Calculations on Sc2AlN3 (space group Immm) with PBE (remark: doubtful) yield a lowest ω_opt(Γ) (< 0 if imaginary) of 42.16 cm⁻¹.
With PBEsol, we obtain for Zr2AgC (space group P63/mmc) (+1% biaxial strain in the (0001) plane, other dimensions held) an electronic density of states near the Fermi level (within about 0.2 eV) of 0.859 states/eV per atom, a strain energy per atom of 3.225 meV/atom and an average in-plane stress (σxx + σyy)/2 (tensile > 0) of 3.033 GPa.
With MACE-MPA-0 (machine-learned potential), we obtain for ZnSiO3 ilmenite (under uniaxial strain of -0.75% in the [1-100] direction) a strain energy per atom of 0.451 meV/atom and a uniaxial tensile stress (negative in compression) of -2.059 GPa.
Calculations on La2Zr2O7 (space group Fd-3m) with PET-OMAD-S+D3(BJ) (machine-learned potential) yield a volume per atom of 14 Å3/atom. As measured, La2Zr2O7 (Fd-3m) has a volume of 14.26 Å³/atom (diffraction).
Calculations on ordered Si0.5Sn0.5 (space group P63mc) with GFN1-xTB (tight binding) yield a volume per atom of 28 Å3/atom.
Calculations on Al2O3 (space group R3m) (uniaxial strain ∥ [0001]: +2.4%, transverse dimensions constant) with HSE06@PBE yield a calculated electronic band gap of 5.6 eV. Measurements on unstrained Al2O3 (phase not stated) find a band gap of 8.8 eV.
With PET-OMat-S (machine-learned potential), we obtain for D022 NbPd3 (space group I4/mmm) (+1.2% biaxial strain in the (100) plane) a strain energy per atom of 2.972 meV/atom and an average in-plane stress (σxx + σyy)/2 (tensile > 0) of 2.533 GPa.
Calculations on ordered Ge0.5Si0.5O2 (space group Fmmm) (at 8 GPa) with PET-OMat-S+D3(BJ) (machine-learned potential) yield a volume per atom of 18 Å3/atom.
With PBEsol, we obtain for Ru2Nb3C2N3 (space group Amm2) an electronic density of states near the Fermi level (within about 0.2 eV) of 0.431 states/eV per atom.
Calculations on ZrHfN (space group Pmn21) with MACE-MPA-0 (machine-learned potential) yield a lowest ω_opt(Γ) (< 0 if imaginary) of 55.99 cm⁻¹.
Calculations on GaP with LDA yield a formation energy from the elements of -0.4 eV per atom. When it is measured, the formation enthalpy is -24.8 kcal/mol (sphalerite, 298 K, from cell with red phosphorus, emf).
Calculations on orthorhombic SiSe2 (space group Ibam) (+3% biaxial strain in the (100) plane, other dimensions held) with LDA (remark: doubtful: it relaxed to a cell whose proportions differ from the given one's by over 8%; without LO-TO splitting) yield a maximum zone-center phonon frequency (no LO-TO splitting) of 494 cm⁻¹. As measured, unstrained SiSe2 (bulk chain structure of edge-sharing tetrahedra, Ibam) has a highest zone-centre phonon of 515 cm⁻¹ (Raman).
Calculations on InP with PBEsol yield a Voigt–Reuss–Hill shear modulus of 32.36 GPa, a Hill-averaged Young's modulus of 83.57 GPa, a single-crystal elastic constant C11 of 94.50 GPa, a single-crystal elastic constant C12 of 52.75 GPa and a single-crystal elastic constant C44 of 43.42 GPa. Experimentally, it has a shear modulus of 34.3 GPa (isotropic average of measured elastic constants), a Young's modulus of 89 GPa, a C11 of 102.2 GPa (zinc-blende, single crystal, 298 K, average of three measurements, ultrasound velocity), a C12 of 57.6 GPa (single crystal, 298 K) and a C44 of 46 GPa.
With PBEsol, we obtain for 15R-SiC (space group R3m) (+1% uniaxial strain along [0001]) a me* of 0.35 m₀. Experimentally, unstrained SiC (15R, R3m) has an electron mass of 1 m_e.
Calculations on MnGeO3 ilmenite with LDA yield a me* of 0.31 m₀.
With r2SCAN, we obtain for Ti2CSi (space group Pmmn) (constrained to the Zr2CSi lattice) a mean nearest-neighbour (NN) spacing of 2.316 Å and an average of the 6 shortest interatomic distances from the Ti site of 2.562 Å.
With PET-OMat-S (machine-learned potential), we obtain for La3Ta2N3O4 (space group I-4m2) (under uniaxial strain of -1.5% in the [110] direction) a volume per atom of 14 Å3/atom.
With PBEsol+D3(BJ), we obtain for SiO2 (space group P6322) (at 6 GPa) a lowest ω_opt(Γ) (< 0 if imaginary) of -110.4 cm⁻¹.
With PET-OMat-S+D3(BJ) (machine-learned potential), we obtain for Be3B2O6 (space group P42/mnm) (uniaxial strain ∥ [100]: -3%, transverse dimensions constant) a strain energy per atom of 6.721 meV/atom and a uniaxial tensile stress (negative in compression) of -10.49 GPa.
With PET-OMat-S+D3(BJ) (machine-learned potential), we obtain for černýite (Cu2CdSnS4) a volume per atom of 21 Å3/atom.
Calculations on Ga3AlPAs3 (space group Cm) with WC yield a volume per atom of 23 Å3/atom.
With LDA, we obtain for Ge4SSeTe2 (space group C2/m) a formation energy from the elements of -0.2 eV per atom.
Calculations on KCoSe2 (space group C2/c) with MACE-MPA-0 (machine-learned potential) (remark: not the ground state) yield a K0 of 18 GPa.
Calculations on ZrSiO4 (space group Pmma) with PET-OMAD-S (machine-learned potential) yield a volume per atom of 23 Å3/atom. Experimentally, ZrSiO4 (I41/amd) has a volume of 10.95 Å³/atom (diffraction).
Calculations on TiAl (space group P2/m) (+3% shear, axes [001] and [010]) with PBEsol yield an electronic density of states near the Fermi level (within about 0.2 eV) of 0.713 states/eV per atom, a strain energy per atom of 4.331 meV/atom and a τ of 2.878 GPa.
With PET-MAD-S 1.6 (machine-learned potential), we obtain for ordered Mg0.75Zn0.25O (space group Pm-3m) ((001) biaxial strain, ε = +0.8%) a volume per atom of 9 Å3/atom.
Calculations on In2AlAsSb2 (space group P3m1) with r2SCAN+rVV10 yield a volume per atom of 31 Å3/atom.
With LAK, we obtain for PbSnTe2 (space group R-3m) a volume per atom of 36 Å3/atom.
With PBEsol, we obtain for LaCuPb (space group P63/mmc) a formation energy from the elements of -0.4 eV per atom.
With PBEsol, we obtain for VNbS4 (space group P-6m2) (remark: doubtful: it includes the strain energy of another functional's geometry) a formation energy from the elements of -1.0 eV per atom.
With Stillinger-Weber (force field), we obtain for wurtzite ZnS (space group P63mc) (uniaxial strain ∥ [11-20]: -3.6%, transverse dimensions constant) a strain energy per atom of 12.89 meV/atom and a uniaxial tensile stress (negative in compression) of -7.127 GPa.
With PBE+D3(BJ), we obtain for ZrMoTe4 (space group Pmn21) an electronic density of states near the Fermi level (within about 0.4 eV) of 0.544 states/eV per atom.